{"compound": "Pd2Pt2GeSi3", "space_group": "Pm", "method": "r2SCAN meta-GGA", "unit-cell parameter a [Å]": 5.633, "lattice parameter b [Å]": 3.579, "c-axis lattice parameter [Å]": 6.075, "calculated density [g/cc]": 10.30, "mean nearest-neighbour (NN) spacing [Å]": 2.438, "angle between the a and c axes of the conventional cell [degrees]": 90.09}
{"compound": "PdNi3", "space_group": "Cmmm", "system": "under 16 GPa", "method": "GGA-PBE", "unit-cell parameter a [Å]": 2.615, "lattice parameter b [Å]": 4.233, "c-axis lattice parameter [Å]": 8.277, "calculated density [g/cc]": 10.24, "mean nearest-neighbour (NN) spacing [Å]": 2.387, "minimum distance from Ni to its nearest neighbors [Å]": 2.353}
{"compound": "InGa2As3", "space_group": "Imm2", "system": "at 1.5 GPa", "method": "GGA-PBEsol", "unit-cell parameter a [Å]": 4.066, "lattice parameter b [Å]": 12.20, "c-axis lattice parameter [Å]": 5.764, "calculated density [g/cc]": 5.562, "mean nearest-neighbour (NN) spacing [Å]": 2.458, "minimum distance from Ga to its nearest neighbors [Å]": 2.431}
{"compound": "SnHfPb2O6", "space_group": "Pmm2", "system": "+0.8% uniaxial strain parallel to [100]", "method": "GGA-PBEsol", "unit-cell parameter a [Å]": 4.130, "lattice parameter b [Å]": 8.136, "c-axis lattice parameter [Å]": 4.144, "calculated density [g/cc]": 9.632, "mean nearest-neighbour (NN) spacing [Å]": 2.132, "minimum distance from Sn to its nearest neighbors [Å]": 2.015}
{"compound": "Lu4CoSn8", "space_group": "Pmm2", "system": "+0.5% biaxial strain in the (001) plane", "method": "r2SCAN meta-GGA", "unit-cell parameter a [Å]": 4.361, "lattice parameter b [Å]": 4.376, "c-axis lattice parameter [Å]": 16.36, "calculated density [g/cc]": 9.086, "mean nearest-neighbour (NN) spacing [Å]": 2.887, "minimum distance from Sn to its nearest neighbors [Å]": 2.415}
{"compound": "NbVWS8", "space_group": "Cm", "system": "at 2 GPa", "method": "r²SCAN+D3(BJ)", "unit-cell parameter a [Å]": 22.54, "lattice parameter b [Å]": 4.419, "c-axis lattice parameter [Å]": 5.551, "calculated density [g/cc]": 3.509, "mean nearest-neighbour (NN) spacing [Å]": 2.183, "minimum distance from V to its nearest neighbors [Å]": 1.999}
{"compound": "MoWSe4", "space_group": "Cc", "method": "rev-vdW-DF2", "unit-cell parameter a [Å]": 13.57, "lattice parameter b [Å]": 6.614, "c-axis lattice parameter [Å]": 5.728, "calculated density [g/cc]": 8.019, "mean nearest-neighbour (NN) spacing [Å]": 2.541, "angle between the a and c axes of the conventional cell [degrees]": 106.3}
{"compound": "Cd4La", "space_group": "I4/mmm", "method": "r2SCAN meta-GGA", "unit-cell parameter a [Å]": 4.544, "c-axis lattice parameter [Å]": 12.41, "calculated density [g/cc]": 7.628, "mean nearest-neighbour (NN) spacing [Å]": 2.936, "minimum distance from Cd to its nearest neighbors [Å]": 2.735, "distance from Cd to its farthest first-shell neighbor [Å]": 3.213}
{"compound": "SiSn", "space_group": "I-4m2", "system": "under 2 GPa", "method": "r2SCAN meta-GGA", "unit-cell parameter a [Å]": 5.282, "c-axis lattice parameter [Å]": 3.011, "calculated density [g/cc]": 5.804, "mean nearest-neighbour (NN) spacing [Å]": 2.746, "smallest separation between any tin atom and another atom [Å]": 2.746}
{"compound": "TaNb2N3", "space_group": "P-6m2", "system": "+2.25% biaxial strain in the (0001) plane", "method": "GGA-PBEsol", "unit-cell parameter a [Å]": 2.997, "c-axis lattice parameter [Å]": 8.521, "calculated density [g/cc]": 10.24, "mean nearest-neighbour (NN) spacing [Å]": 2.235, "minimum distance from Ta to its nearest neighbors [Å]": 2.234, "distance from Ta to its farthest first-shell neighbor [Å]": 2.234}
{"compound": "monoclinic ZrO2", "system": "+3% (001) biaxial strain", "method": "GGA-PBE", "unit-cell parameter a [Å]": 5.348, "lattice parameter b [Å]": 5.402, "c-axis lattice parameter [Å]": 5.272, "calculated density [g/cc]": 5.476, "mean nearest-neighbour (NN) spacing [Å]": 2.141, "minimum distance from Zr to its nearest neighbors [Å]": 2.112, "experimental value": "ZrO2 (P21/c): a = 5.147, b = 5.204, c = 5.313 Å (X-ray powder diffraction, on the paper's own axes); unstrained ZrO2 (monoclinic, P21/c): density = 5.7 g/cm³"}
{"compound": "RbCrMo2O8", "space_group": "P-3", "method": "PBE+U", "unit-cell parameter a [Å]": 5.680, "c-axis lattice parameter [Å]": 7.855}
{"compound": "Al3InN4", "space_group": "Cm", "method": "GGA-PBE", "unit-cell parameter a [Å]": 11.87, "lattice parameter b [Å]": 3.227, "c-axis lattice parameter [Å]": 5.615, "calculated density [g/cc]": 4.396, "mean nearest-neighbour (NN) spacing [Å]": 1.932, "angle between the a and c axes of the conventional cell [degrees]": 117.8}
{"compound": "PtTi6ZrSi8", "space_group": "Pm", "system": "under 2.5 GPa", "method": "r2SCAN meta-GGA", "unit-cell parameter a [Å]": 5.000, "lattice parameter b [Å]": 3.672, "c-axis lattice parameter [Å]": 12.98, "calculated density [g/cc]": 5.560, "mean nearest-neighbour (NN) spacing [Å]": 2.480, "minimum distance from Pt to its nearest neighbors [Å]": 2.461}
{"compound": "Zr2Pd5Zn5", "space_group": "Cm", "system": "-1.6% biaxial strain in the (001) plane", "method": "GGA-PBE", "unit-cell parameter a [Å]": 8.960, "lattice parameter b [Å]": 5.139, "c-axis lattice parameter [Å]": 8.872, "calculated density [g/cc]": 8.884, "mean nearest-neighbour (NN) spacing [Å]": 2.641, "minimum distance from Pd to its nearest neighbors [Å]": 2.494}
{"compound": "NiMn6Dy3C2", "space_group": "R-3m", "method": "GGA-PBE", "unit-cell parameter a [Å]": 5.217, "c-axis lattice parameter [Å]": 21.27}
{"compound": "InB7N8", "space_group": "Cmm2", "system": "under 4 GPa", "method": "rev-vdW-DF2", "unit-cell parameter a [Å]": 5.312, "lattice parameter b [Å]": 11.89, "c-axis lattice parameter [Å]": 4.567, "calculated density [g/cc]": 3.485, "mean nearest-neighbour (NN) spacing [Å]": 1.489, "minimum distance from In to its nearest neighbors [Å]": 1.861}
{"compound": "H2CdO2", "space_group": "P-3m1", "system": "-1% uniaxial strain along [0001]", "method": "PBE+D3(BJ)", "unit-cell parameter a [Å]": 3.558, "c-axis lattice parameter [Å]": 4.537, "calculated density [g/cc]": 4.887, "mean nearest-neighbour (NN) spacing [Å]": 1.247, "minimum distance from Cd to its nearest neighbors [Å]": 2.331, "distance from Cd to its farthest first-shell neighbor [Å]": 2.331, "experimental value": "unstrained H2CdO2 (brucite type, P-3m1): a = 3.499 Å; unstrained H2CdO2 (trigonal, P-3m1): density = 4790 kg/m³ (288 K)"}
{"compound": "WMoGeSi3", "space_group": "Amm2", "method": "GGA-PBEsol", "unit-cell parameter a [Å]": 4.562, "lattice parameter b [Å]": 4.561, "c-axis lattice parameter [Å]": 7.908, "calculated density [g/cc]": 8.812, "mean nearest-neighbour (NN) spacing [Å]": 2.603, "minimum distance from Si to its nearest neighbors [Å]": 2.580}
{"compound": "Co9LuSi4", "space_group": "I4/mcm", "method": "GGA-PBE", "unit-cell parameter a [Å]": 7.669, "c-axis lattice parameter [Å]": 11.41}
{"compound": "Ta2Gd2EuO9", "space_group": "I4/mmm", "method": "PBE+U", "unit-cell parameter a [Å]": 3.944, "c-axis lattice parameter [Å]": 25.13}
{"compound": "Ti4Si3Ge", "space_group": "P2/m", "system": "under 15 GPa", "method": "GGA-PBEsol", "unit-cell parameter a [Å]": 4.019, "lattice parameter b [Å]": 3.539, "c-axis lattice parameter [Å]": 7.430, "calculated density [g/cc]": 5.474, "mean nearest-neighbour (NN) spacing [Å]": 2.555, "minimum distance from Si to its nearest neighbors [Å]": 2.537}
{"compound": "ZnFe6Si", "space_group": "P2/m", "system": "+0.8% uniaxial strain parallel to [100]", "method": "GGA-PBE", "unit-cell parameter a [Å]": 2.538, "lattice parameter b [Å]": 7.725, "c-axis lattice parameter [Å]": 4.971, "calculated density [g/cc]": 7.506, "mean nearest-neighbour (NN) spacing [Å]": 2.437, "minimum distance from Zn to its nearest neighbors [Å]": 2.469}
{"compound": "V2OTeI2", "space_group": "P4mm", "system": "at 2 GPa", "method": "r²SCAN+rVV10", "unit-cell parameter a [Å]": 3.856, "c-axis lattice parameter [Å]": 8.759, "calculated density [g/cc]": 6.365, "mean nearest-neighbour (NN) spacing [Å]": 2.496, "minimum distance from V to its nearest neighbors [Å]": 1.945, "distance from V to its farthest first-shell neighbor [Å]": 1.945}
{"compound": "MoWS3Se", "space_group": "P3m1", "system": "-1% (0001) biaxial strain", "method": "PBE+D3(BJ)", "unit-cell parameter a [Å]": 3.149, "c-axis lattice parameter [Å]": 12.33, "calculated density [g/cc]": 7.135, "mean nearest-neighbour (NN) spacing [Å]": 2.419, "minimum distance from S to its nearest neighbors [Å]": 2.391, "distance from S to its farthest first-shell neighbor [Å]": 2.407}
{"compound": "Li4SiGeO6", "space_group": "Cm", "system": "-1.2% uniaxial strain along [001]", "method": "GGA-PBEsol", "unit-cell parameter a [Å]": 5.444, "lattice parameter b [Å]": 9.535, "c-axis lattice parameter [Å]": 4.702, "calculated density [g/cc]": 3.055, "mean nearest-neighbour (NN) spacing [Å]": 1.757, "minimum distance from Si to its nearest neighbors [Å]": 1.608}
{"compound": "NiMn3N", "space_group": "P-4m2", "method": "GGA-PBEsol", "unit-cell parameter a [Å]": 3.750, "c-axis lattice parameter [Å]": 3.721, "calculated density [g/cc]": 7.538, "mean nearest-neighbour (NN) spacing [Å]": 2.007, "minimum distance from Mn to its nearest neighbors [Å]": 1.860, "distance from Mn to its farthest first-shell neighbor [Å]": 1.879}
{"compound": "AlGa3P3As", "space_group": "Cm", "method": "GGA-PBE", "unit-cell parameter a [Å]": 13.05, "lattice parameter b [Å]": 3.935, "c-axis lattice parameter [Å]": 6.812, "calculated density [g/cc]": 3.897, "mean nearest-neighbour (NN) spacing [Å]": 2.391, "angle between the a and c axes of the conventional cell [degrees]": 100.0}
{"compound": "Ni2CoSi6", "space_group": "P-3m1", "method": "GGA-PBEsol", "unit-cell parameter a [Å]": 3.783, "c-axis lattice parameter [Å]": 9.240, "calculated density [g/cc]": 5.000, "mean nearest-neighbour (NN) spacing [Å]": 2.292}
{"compound": "Al2Ni7Si2", "space_group": "P-6m2", "method": "GGA-PBE", "unit-cell parameter a [Å]": 3.912, "c-axis lattice parameter [Å]": 9.910, "calculated density [g/cc]": 6.585, "mean nearest-neighbour (NN) spacing [Å]": 2.346}
{"compound": "MoWO6", "space_group": "Cmm2", "system": "+2% uniaxial strain parallel to [100]", "method": "GGA-PBE", "unit-cell parameter a [Å]": 11.02, "lattice parameter b [Å]": 10.83, "c-axis lattice parameter [Å]": 3.887, "calculated density [g/cc]": 5.380, "mean nearest-neighbour (NN) spacing [Å]": 1.786, "minimum distance from O to its nearest neighbors [Å]": 1.749}
{"compound": "InScN2", "space_group": "R-3m", "system": "+1% (10-10) biaxial strain", "method": "GGA-PBE", "unit-cell parameter a [Å]": 3.280, "c-axis lattice parameter [Å]": 15.92, "calculated density [g/cc]": 6.258, "mean nearest-neighbour (NN) spacing [Å]": 2.281, "minimum distance from Sc to its nearest neighbors [Å]": 2.262, "distance from Sc to its farthest first-shell neighbor [Å]": 2.287}